First-principles data

According to LDA, NaGaBi (space group C2/m) (remark: doubtful: it includes the strain energy of another functional's geometry) has a formation energy from the elements of -0.18 eV atom⁻¹. At the PET-OMAD-S (machine-learned potential) level, ZnIrBr6 (space group P-3) shows a mean atomic volume of 25.5 Å3/atom. According to PET-OMat-S (machine-learned potential), MgTi2N (space group C2/m) (remark: doubtful) has a bulk modulus K of 99 GPa. According to r2SCAN, ordered Mg0.25Cd0.25Zn0.5S (space group I-42m) (+0.75% (001) biaxial strain) has an average electron effective mass of 0.21 m₀. At the LC-ωPBE level, HfZr2S5Te (space group P1) (-1% (001) biaxial strain) shows a calculated direct gap E_g,dir of 6.400 eV. According to HSE12, Lu2AsTe (space group P63/mmc) (at the lattice parameters of Sc2AsTe) has a density of states within about 0.2 eV of the Fermi energy of 0.309 states/eV per atom. According to OFR2, LaCo2B2 (space group I4/mmm) has a formation energy from the elements of -0.55 eV atom⁻¹. At the PET-OMAD-S (machine-learned potential) level, BaW7O9 (space group P4/mmm) shows a wavenumber of the lowest-lying optical phonon at the Brillouin zone centre (negative if imaginary) of 44.68 cm^-1. At the SevenNet-l3i5 (machine-learned potential) level, Mo2TiCrN4 (space group Imma) shows a wavenumber of the lowest-lying optical phonon at the Brillouin zone centre (negative if imaginary) of -183.8 cm^-1. At the PBEsol+DMFT level, ordered HfZr0.25Ti0.75O (space group Cm) (-0.8% (010) biaxial strain) shows a largest long-lived d-shell local moment in the paramagnetic state of 0.081 μB, a highest instantaneous on-site magnetic moment of the d electrons of 1.547 μB and a quasi-particle mass in units of the bare band mass of 1.112. At the MACE-MPA-0 (machine-learned potential) level, V2CoAuNi8 (space group P-4m2) shows a bulk modulus K of 212 GPa. Experiment gives Al0.5Ga1.5O3 (alloy, monoclinic beta, C2/m) a band gap of 5.15 eV (film, XPS energy loss onset). At the PBEsol level, AlGa3O6 (space group R3) (+2% biaxial strain in the (0001) plane) shows a calculated E_g of 2.93 eV. At the SCAN level, CsRb2ReO4 (space group I-42m) shows a calculated direct gap E_g,dir of 2.279 eV. According to HSE06, Ta3Cu2 (space group I4/mmm) (remark: doubtful: it includes the strain energy of another functional's geometry) has a formation energy from the elements of 0.04 eV atom⁻¹. According to PBEsol, TiNbGaC (space group P-6m2) (remark: without LO-TO splitting) has a highest optical phonon frequency at Γ of 659 cm^-1. According to r2SCANh, chalcopyrite CuBSe2 has a calculated direct gap E_g,dir of 2.319 eV and a median energy of optical transitions of 5.768 eV.